Simulation summary

According to vdW-DF-C09, RuRhGa2 [Fm-3m] has a volume of 13.6 Å3/atom.
At the SG4 level, fluorite-type CoSi$_{2}$ shows a volume of 12.5 Å3/atom. As measured, it has a volume of 12.87 Å³/atom (diffraction).
At the SCAN+rVV10 level, BAlAs$_{2}$ [Pmm2, #25] shows a volume of 17.8 Å3/atom.
According to HSE06, CsKAgSb [Ama2, #40] has a volume of 39.5 Å3/atom.
At the revTPSS level, Li$_{2}$PbF$_{6}$ [P$\bar{3}$1m, #162] shows a volume of 11.5 Å3/atom.
According to PBEsol, BaNiLiGa [R3m, #160] has a volume of 21.8 Å3/atom.
According to PBEsol, TlPdF$_{3}$ [Pm$\bar{3}$m, #221] has a volume of 15.4 Å3/atom.
According to LDA, Ge$_{2}$Si [P3m1, #156] (-2.25% biaxial strain in the (0001) plane) has a volume of 20.6 Å3/atom.